1. fcc ErH2: r2SCAN mean atomic volume 11.4 A^3/atom [experiment: volume 11.20 Å³/atom (diffraction)]
2. monoclinic Ge6SiC5 (#8): PBEsol mean atomic volume 13.2 A^3/atom